Computed values

r2SCAN predicts that an isolated sheet of SnGeSb<sub>4</sub>Te<sub>8</sub> (#10) (2 ML) has an electron affinity of 4.17 eV.

HSE06 predicts that a neutral In monovacancy in a sheet of BiInSe<sub>3</sub> (20 atoms per supercell) (remark: doubtful) has a work function of 6.34 eV.

PBEsol gives a neutral Sr monovacancy in LiSrTiH<sub>6</sub> (#216) (36 atoms per supercell, pure elements as reference) a formation energy of 0.81 eV.

PBE predicts that a neutral Cu monovacancy in MgCu<sub>2</sub> (#227) (supercell size: 24 atoms, chemical potential limit: Mg-rich) has a formation energy of 0.88 eV.

PBE gives a thin film exposing the (100) face of TaMo (~10 Å thick, outermost Ta replaced by Nb) a work function of 3.75 eV.

MACE-MPA-0 (machine-learned potential) predicts that a (110)-oriented surface of ordered Ge<sub>0.5</sub>Si<sub>0.5</sub>O<sub>2</sub> (#20) (10.2-Å-thick slab) has a surface energy of 1.06 J/m².

vdW-DF2 gives a (11-20)-oriented surface of InGa<sub>2</sub>Al<sub>2</sub>P<sub>5</sub> (#160) (3.9-Å-thick slab) an ionization potential of 5.77 eV.

PET-MAD-S 1.6 (machine-learned potential) predicts that WSi<sub>3</sub>C<sub>4</sub> (#156) has a bulk modulus of 223 GPa.

PBEsol predicts that antifluorite Li<sub>2</sub>Te has a calculated band gap of 2.35 eV.

AM05 predicts that a P atom occupying a Se lattice site in HgSe (#160) (biaxial ε<sub>∥</sub> = -1.2% on (111), doping level 1/16) has a substitution energy of 0.87 eV.

LDA predicts that a neutral N monovacancy (site 4 of 6) in In<sub>4</sub>GaAlN<sub>6</sub> (#156) (36 atoms per supercell) has a largest shift of a host atom of 0.165 Å.

MACE-MPA-0 (machine-learned potential) predicts that a neutral O monovacancy (site 3 of 6) in MgCdZn<sub>4</sub>O<sub>6</sub> (#156) (36 atoms per supercell, pure elements as reference) has a formation energy of 4.32 eV.

RPBE gives a neutral Mo monovacancy (next to 6 Te) in MoSeTe (#187) (24 atoms per supercell) a calculated gap between filled and empty levels of 0.000 eV.

PBEsol predicts that a (010)-oriented surface of NaBS<sub>2</sub> (#14) (8.2-Å-thick slab) has a calculated smallest direct gap of 2.131 eV.

HSE06@PBE predicts that a sheet of alpha-GeSe (Pnma) (1 layer) has a calculated smallest direct gap of 1.618 eV. In experiments on GeSe (Pnma), the smallest direct gap is 1.52 eV (nanostructure, 4 layers, diffuse reflectance).

PBE predicts that a (100)-oriented surface of beta-Sn (5.9-Å-thick slab) has a mean distance to the nearest neighbour of 2.965 Å, a distance between the film's outermost nuclei of 2.694 Å and a shortest distance between two atoms of 2.965 Å.

PBE gives a (11-20)-oriented surface of ScAlAs<sub>2</sub> (#166) (7.6-Å-thick slab) a mean distance to the nearest neighbour of 2.515 Å, a distance between the film's outermost nuclei of 6.417 Å and a shortest distance between two atoms of 2.456 Å.

PBE+D3 gives an isolated sheet of SnBeS<sub>2</sub> (#8) (4 ML) a calculated smallest direct gap of 2.126 eV.

MACE-MPA-0 (machine-learned potential) gives the (100) surface of Ni2Si (Pnma) (10.0 Å film) a surface energy of 1.90 J/m².

PET-MAD-S 1.6 (machine-learned potential) predicts that MoO<sub>3</sub> (#191) has a shear modulus (Hill average) of 105.7 GPa, a Young's modulus (Hill average) of 260.7 GPa, an elastic constant C11 of 339.4 GPa, an elastic constant C12 of 82.82 GPa, an elastic constant C13 of 35.55 GPa and an elastic constant C33 of 489.5 GPa.

PBEsol predicts that a (10-10)-oriented surface of LiAg<sub>3</sub> (#194) (9.8-Å-thick slab) has a surface energy of 1.00 J/m².

PBEsol predicts that a Cu atom occupying a Sn lattice site in ordered SnS<sub>0.5</sub>Te<sub>0.5</sub> (#166) (1 in every 14 substituted) has a substitution energy of 1.02 eV.

PET-OMat-S (machine-learned potential) predicts that HfZrCN (#123) has a volume of 12.3 Å³ per atom.

LDA gives an isolated sheet of HfZr<sub>2</sub>TiS<sub>8</sub> (#38) (2 ML) (remark: doubtful) an electron affinity of 5.72 eV.

SevenNet-0 (machine-learned potential) predicts that a (11-20)-oriented surface of ScGaO<sub>3</sub> (#161) (7.8-Å-thick slab) has a surface energy of 1.22 J/m².

PBEsol gives an Al atom occupying a Sn lattice site (12-fold site) in La<sub>3</sub>Co<sub>4</sub>Sn<sub>13</sub> (#223) (1 in every 26 substituted) a substitution energy of 0.42 eV.

optB86b-vdW predicts that a neutral Si antisite on the Ge site (site 2 of 2) in ordered Si<sub>0.5</sub>Ge<sub>2.5</sub>N<sub>4</sub> (#82) (28 atoms per supercell, pure elements as reference) (remark: doubtful: it includes the strain energy of another functional's geometry) has a formation energy of -2.50 eV.

rigid-ion Morse (force field) predicts that a (100)-oriented surface of ZrGeO<sub>4</sub> (#119) (7.7-Å-thick slab) has a surface energy of 1.78 J/m².

PET-OMat-S (machine-learned potential) predicts that MgLaGa (#189) has a bulk modulus of 48 GPa.

PBE gives a (001)-oriented surface of FeB-type YNi (5.4-Å-thick slab) (remark: doubtful: it includes the strain energy of another functional's geometry) a surface energy of 1.23 J/m².

MACE-MPA-0 (machine-learned potential) gives a (100)-oriented surface of α-cristobalite SiO<sub>2</sub> (#92) (10.2-Å-thick slab) a surface energy of 1.79 J/m². Experiment gives SiO2 (amorphous) a mean surface energy of 0.26 J/m² (296 K, total surface energy (enthalpy), heat of solution).

LDA predicts that a (010)-oriented surface of ordered PtGe<sub>0.5</sub>Si<sub>0.5</sub> (#26) (11.9-Å-thick slab) has a density of states within about 0.2 eV of the Fermi level of 0.425 states/eV per atom.